Compound & Symmetry & Case & expt. & Theory & Calculated VBM–CBM gap [eV] \\
\hline
ScTi2Ga4 & I4/mmm & (101) surface plane, film 16.6 angstroms in thickness & - & HSE06 & 0.0 \\
Sb2S2Te & R3m & 2D sheet, 3L & - & vdW-DF3-opt2 & 0.0 \\
Pd4Pt2Ge3 & Amm2 & - & - & PBEsol & 0.0 \\
Ga2AlB2As5 & R3m & (11-20) surface, 3.7 Å film & - & r²SCAN & 1.8 \\
TiSn3O8 & Immm & - & - & GW (G0W0 from PBEsol) & 3.7 \\
Pb3SnSe4 & - & (110) surface slab, film thickness ~12 Å, {100}-oriented with respect to the parent cubic axes & - & HISS & 1.3 \\
LaZnNiGe2 & I-4m2 & (100) surface plane, film 4.1 angstroms in thickness & - & HSE06 & 0.0 \\
CaCuP2 & Cmcm & - & - & HSE06 & 0.0 \\
SrCo2PAs & I4mm & (100) surface plane, film 7.6 angstroms in thickness & - & PBEsol+DMFT & 0.0 \\
UB12 & Fm-3m & - & band gap 0 eV (cubic UB12 type, a metal, no gap) & HSE06 & 0.0 \\
FeNiPt & Cmcm & - & - & GAM & 0.0 \\
GaAl2N3 & I-4m2 & (100) surface plane, film 7.8 angstroms in thickness & GaAl2N3 (alloy, P63mc): band gap 4.87 eV (film, optical transmittance and reflectance) & r²SCAN & 2.4 \\
ScGaN2 & R-3m & - & - & r²SCAN & 1.8 \\
Ni2CuAl4 & R-3m & (11-20) surface, 10.1 Å film & - & optB88-vdW & 0.0 \\
TaPdZn2 & P4/mmm & (110) surface plane, film 6.1 angstroms in thickness & - & HSE06 & 0.0 \\
VCr2Pt8 & Immm & - & - & vdW-DF2 & 0.0 \\